Computed values

| Formula | Symmetry | Theory | Result | experiment |
|---|---|---|---|---|
| Fe2O4B | Pc | r²SCAN+U | mean atomic volume 9.9 Å³/atom | Fe2O4B (P21/c): volume = 9.83 Å³/atom (diffraction) |
| AuLaGe | P63mc | HSE06 | calculated band-gap energy (incl. SOC) 0.00 eV | - |
| RhFeO4 | P21/c | r²SCAN+U | magnetization 0.57 T; P(E_F) 72 % | - |
| CoLiKO3 | Cmcm | r²SCAN+U | ΔH_f -1.50 eV/atom | - |
| Al6IrRh5 | Cmmm | r²SCAN | mean atomic volume 13.2 Å³/atom | - |
| CrFeMg14O16 | Pmmm | r²SCAN+U shifted to the HSE06 gap | photon energy at which the direct absorption coefficient reaches 1 μm⁻¹ 2.87 eV; calculated absorption threshold measured from the band-gap energy 0.12 eV; photon energy at which the direct absorption coefficient reaches 10 μm⁻¹ 6.17 eV; coefficient of direct absorption for 589 nm light 0.00 per μm; photovoltaic efficiency limit of a 0.5 μm film from direct optical transitions 2.5 % | - |
| ordered Ba0.5Sr0.5NiP | P-3m1 | r²SCAN | average Bader volume of Ba 25.5 Å^3; average Bader volume of Sr 18.3 Å^3; average Bader volume of Ni 16.7 Å^3; average Bader volume of P 24.1 Å^3 | - |
| RbNa2PtF8 | P2/m | r²SCAN | electron effective mass along [101] 5.3 m_0 | - |